Computed values

formula; space group; theory; result; observed
CdCl2-type cobaltous chloride; -; r2SCAN+U+rVV10; "shear modulus 14.9 GPa; Young's modulus 37.9 GPa; Poisson ratio 0.28; density 3.44 g/cm³; hydrostatic bulk modulus 23.4 GPa; universal anisotropy index 3.4"; density 3.36 g/cm³ (hexagonal, 298 K), bulk modulus 22.9 GPa
Cu2O7PV; No. 8; r²SCAN; elastic constant (C46) 21.3 GPa; -
F10HSSb; No. 14; r2SCAN+rVV10; energy of formation -2.12 eV per atom; -
RbK2AlF6; P21/c; r²SCAN; "energy above hull 32 meV/atom; cohesive energy 4.54 eV/atom; density 3.09 g/cm³"; -
AuCsPSSe2; No. 12; r2SCAN+rVV10; elastic constant (C46) 0.5 GPa; -
rubidium sodium vanadium oxide RbNaV2O6; No. 15; r²SCAN; "energy above hull 0.0 meV/atom; cohesive energy 5.35 eV/atom; density 3.26 g/cm³"; -
BrIK; No. 139; r2SCAN+rVV10 shifted to the HSE06 gap; "calculated onset above band gap 0.42 eV; onset of direct absorption at 10 per μm 3.08 eV; direct absorption at 589 nm 0.00 per μm; efficiency of an ideal solar cell 0.5 μm thick by direct absorption 4.0 %"; -
Rb2K4AuO; P1; r²SCAN; "nearest neighbours (K–O) 2.59 Å; nearest neighbours (Rb–O) 2.75 Å; nearest neighbours (K–Au) 3.34 Å"; -
intermetallic NbMo4Ir5; No. 123; r²SCAN; states at Fermi level with spin-orbit coupling 0.56 per eV per atom; -
La6In2Sb; P-62m; r²SCAN; "mean Bader basin volume (La) 30.9 Å³; mean Bader basin volume (In) 43.4 Å³; mean Bader basin volume (Sb) 41.7 Å³"; -
Cl2K5O2Rb; No. 38; r2SCAN+rVV10; "nearest neighbours (K–O) 2.56 Å; nearest neighbours (Rb–O) 2.73 Å; nearest neighbours (K–Cl) 3.14 Å"; -
CrTaO4; P2/c; r2SCAN+U; calculated band gap 2.63 eV; CrTaO4 (alloy, P42/mnm): band gap 2.82 eV (UV-vis diffuse reflectance)